Computed values

chalcopyrite MgSnAs2 [I-42d] was studied in HSE06@PBE, where its calculated smallest direct gap equals 1.156 eV.
Experimentally, BN (hexagonal (h-BN), P63/mmc) has a smallest direct gap of 6.45 eV (film, doped, 300 K, photocurrent excitation spectroscopy). Within rev-vdW-DF2, a two-dimensional crystal of r-BN (3L) is found to have a calculated smallest direct gap of 4.364 eV.
Experiment gives bulk ZrSe2 (P-3m1) a smallest direct gap of 1.61 eV. Within DFT-HSE06, ZrSe₂(100) [P2₁/c] (19.2 Å thick film) is found to have a calculated smallest direct gap of 0.914 eV.
Within HSE06@PBE, Sr₂OS [R3̄m] is found to have a calculated smallest direct gap of 4.077 eV.
GaAl₂Sb₃(112̄0) [P3m1] (4.3 Å thick film) was studied in DFT-r2SCAN, where its calculated smallest direct gap equals 1.676 eV.
A (11-20) film of CaAl2Si2 (about 8 Å thick) was studied in DFT (LDA), where its calculated smallest direct gap equals 0.798 eV.
Within HSE06+D3(BJ), a two-dimensional crystal of W₃S₄Se₂ [Cm] (4L) (remark: doubtful) is found to have a calculated smallest direct gap of 1.204 eV.
In experiments on ZrO2 (tetragonal, P42/nmc), the smallest direct gap is 5.87 eV (film, nanostructure, 5 nm layers in Al2O3 nanolaminate, Al2O3 absorption subtracted, optical transmission and reflection). tetragonal ZrO₂(100) (8.9 Å thick film) was studied in DFT (LDA), where its calculated smallest direct gap equals 3.037 eV.
Within DFT-r2SCAN, the (001) face of ferruccite (NaBF₄) (10.3 Å thick film) is found to have a calculated smallest direct gap of 9.168 eV.
In the lab, BP (F-43m) shows a smallest direct gap of 4.25 eV (film, photo- and electroreflectance). Within r2SCAN+rVV10, zinc-blende BP [F-43m] is found to have a calculated smallest direct gap of 3.601 eV.
In the lab, bulk C (diamond, Fd-3m) shows a smallest direct gap of 7.12 eV (single crystal, 133 K, reflectance). Within HSE06@PBE, the (110) face of diamond (C) (8.8-Å-thick slab passivated with hydrogen) is found to have a calculated smallest direct gap of 2.841 eV.
In experiments on bulk RbF (NaCl structure, Fm-3m), the band gap is 10.3 eV. Within HSE06@PBE, rock-salt RbF(001) [Fm3̄m] (8.6 Å thick film) is found to have a calculated smallest direct gap of 6.763 eV.
GaAlN2 [P3m1] was studied in DFT-PBEsol, where its calculated smallest direct gap equals 2.846 eV.
half-Heusler ZrCoBi(110) (8.7 Å thick film) was studied in DFT-PBEsol, where its calculated smallest direct gap equals 0.235 eV.
Within DFT-HSE06, Mg₆SiSnGe [Imm2] (remark: doubtful: the step to a band edge, which was taken from another method's bands, may not hold here) is found to have a calculated smallest direct gap of 0.623 eV.
Within HSE06+D3(BJ), CdZnTe2 [R3m] is found to have a calculated smallest direct gap of 1.454 eV.
In the lab, bulk SiO2 (P42/mnm) shows an optical gap of 8.75 eV (single crystal, 290 K, optical absorption threshold). The (001) surface of alpha-cristobalite SiO2 [P41212] (5.3 Å film) was studied in DFT-PBEsol, where its calculated smallest direct gap equals 3.313 eV.
Within HSE06@PBE, Ag₃SnP₇(010) [P2₁/m] (16.5 Å thick film) is found to have a calculated smallest direct gap of 0.618 eV.
SnMgO₂(010) [P2₁/m] (5.3 Å thick film) was studied in HSE06@PBE, where its calculated smallest direct gap equals 2.393 eV.
In experiments on bulk MgSiO3 (enstatite, Pbca), the band gap is 8.8 eV (300 K, normal-incidence specular reflectance). Within DFT-PBEsol, MgSiO₃ perovskite(100) (7.4 Å thick film) is found to have a calculated smallest direct gap of 3.417 eV.
When bulk CsI3 (Pnma) is measured, the band gap is 1.79 eV (single crystal). CsI₃(010) [Pnma] (17.0 Å thick film) was studied in SCAN, where its calculated smallest direct gap equals 2.108 eV.
SnSi₂Ge₃ [Imm2] was studied in DFT-PBE, where its calculated smallest direct gap equals 0.281 eV.
MoSi2-type FeAl₂ was studied in DFT-PBEsol (remark: doubtful: the gap is so narrow that the bands may be crossed or inverted), where its calculated smallest direct gap equals 0.452 eV.
A two-dimensional crystal of GeSb₂Se₂Te₂ [R3m] (2L) was studied in DFT-HSE06, where its calculated smallest direct gap equals 0.338 eV.
In experiments on CdSe (P63mc), the band gap is 1.75 eV (n-type). Within DFT-r2SCAN, wurtzite CdSe(101̄0) (15.2 Å thick film) is found to have a calculated smallest direct gap of 1.399 eV.
Experiment gives bulk InN (P63mc) a band gap of 0.7 eV (approximate). wurtzite InN(101̄0) [P6₃mc] (12.3 Å thick film) was studied in r2SCAN+D3(BJ)-ATM, where its calculated smallest direct gap equals 0.345 eV.
Within DFT-PBE, Ba₃SrBi₂(100) [Immm] (10.6 Å thick film) is found to have a calculated smallest direct gap of 0.215 eV.
When bulk PbWO4 (scheelite, I41/a) is measured, the band gap is 3.9 eV. The (001) surface of scheelite-type PbWO4 [I41/a] (14.9 Å film) was studied in DFT-PBE, where its calculated smallest direct gap equals 3.317 eV.
Within DFT-PBEsol, CdHgZn₂S₄(010) [Cm] (7.9 Å thick film) is found to have a calculated smallest direct gap of 1.802 eV.
Within DFT-PBE, InCu₃O₂(100) [P2] (4.6 Å thick film) is found to have a calculated smallest direct gap of 0.907 eV.
A two-dimensional crystal of SnGeSe₂ [Pmc2₁] (3L) was studied in LDA (VWN), where its calculated smallest direct gap equals 0.626 eV.
In experiments on bulk Ge2SSe (alloy, Pnma), the smallest direct gap is 1.38 eV (polarised absorption and photoreflectance). A two-dimensional crystal of Ge₂SSe [P2₁/m] (1L) was studied in HSE06@PBE, where its calculated smallest direct gap equals 1.880 eV.